Computed values

Ba2PdHfO5 (P4/mmm)
functional: HSE06
magnetization M: 0.00 μB per atom

PaTc3B2(11-20) surface (P6/mmm)
functional: r2SCAN
surface energy per unit area: 2.00 J/m²

HfNiSb (F-43m), He_i defect
functional: r2SCAN
remark: in a cell of 12 atoms
E_bind (single He interstitial): -1.67 eV
partial atomic volume of a single added He atom: 4.4 Å3

ordered In0.8Ga0.2Te (Cmcm)
functional: r2SCAN+rVV10
bulk modulus K: 23 GPa

Ta7Al (Im-3m)
functional: a learned potential, on slabs that it relaxed and DFT didn't
Wulff-averaged surface energy from slabs optimized by a machine learning interatomic potential without DFT relaxation: 2.88 J/m²
relative area of the predominant {hkl} family on the equilibrium crystal shape (ECS), from MLIP-optimized slabs without DFT reoptimization: 52 %
flatness of the Wulff construction from slabs optimized with a machine-learned interatomic potential and not with DFT: 1
elongation of the Wulff construction from slabs optimized with a machine learning interatomic potential but not with DFT: 1
sphericity of the equilibrium crystal shape from slabs relaxed with a machine-learning potential rather than DFT: 0.97

Zn3BeTe4 (P-43m)
functional: HSEsol
mean atomic volume: 26.4 Å^3/atom

Al2VS4 (Pnma)
functional: r2SCAN+rVV10
mean atomic volume: 18.4 Å^3/atom

Y2Ru3Si3 (P4/nmm)
functional: r2SCAN
mean atomic volume: 17.5 Å^3/atom

RaBe2As2 (I4/mmm), elements: metals
functional: r2SCAN
remark: another defect is cheaper
energy cost of the most favourable interchange of two atoms of different species: 4.99 eV

Ta3NbO4(AsO4)4 (P4), V_O^{0} defect
functional: r2SCAN
vacancy-induced change in total magnetic moment: 0.00 μB

PbAu8O3(SeO3)7 (P1)
functional: HSE06
computed E_g (with SOC): 0.91 eV

CoRh2Zn (Fm-3m)
functional: r2SCAN
maximum magnetic moment on an individual atom: 2.45 μB
saturation magnetisation μ_0M_s: 0.86 T
lowest energy among non-FM spin configurations, referenced to FM: 199 meV per magnetic atom

Sr6MgFe2WO14 (C2)
functional: r2SCAN+U
remark: the magnetic order is undecided
magnetization M: 0.33 μB per atom

CaUZr22O24N16 (Pm)
functional: r2SCANh
crystallographic density D_x: 5.20 g/cm³

Ho5Pt4 (Pnma)
functional: r2SCAN
crystallographic density D_x: 13.23 g/cm³
energy above the lowest-energy combination of other phases: 6 meV atom⁻¹
DOS at E_F: 0.64 per eV per atom

ordered Mg0.75Zn0.25S(110) surface (P-43m)
functional: r2SCAN
surface energy per unit area: 0.64 J/m²

AgFeS2 (Pna21)
functional: HSE06
computed E_gap: 1.84 eV
lab value: AgFeS2 (I-42d): band gap = 0.88 eV (nanostructure, optical measurements on nanowire ensembles)

GeSb3Te6 (R-3m)
functional: r2SCAN+rVV10
modulus of rigidity (G): 14 GPa
Young's modulus (Y): 37 GPa

ZnMoO4 (P2/c)
functional: r2SCAN
mean atomic volume: 10.9 Å^3/atom
lab value: ZnMoO4 (P-1): volume = 14.27 Å³/atom (diffraction)

LiCuMg10Zn16Te27 (R3m)
functional: r2SCAN
crystallographic density D_x: 4.86 g/cm³
energy above the lowest-energy combination of other phases: 40 meV atom⁻¹
atomisation energy per atom: 2.66 eV atom⁻¹

KLiAgSbSe4 (I-4)
functional: r2SCAN+rVV10
modulus of rigidity (G): 12 GPa
Young's modulus (Y): 31 GPa

Hf3TiSi4O16 (P-4m2), interstitial H
functional: r2SCAN, against HSE06's band edges
donor level below the CBM: 1.01 eV
depth ΔE of the deepest defect level from the closer of E_c and E_v: 1.01 eV
ΔE_form(H_i, q = +1, E_F = E_VBM) for a H2 gas reservoir: -2.01 eV

Co3PtCu2 (P-3m1)
functional: r2SCAN
mean atomic volume: 11.9 Å^3/atom

ZnGaPS (Pmn21)
functional: r2SCAN
modulus of rigidity (G): 45 GPa
Young's modulus (Y): 115 GPa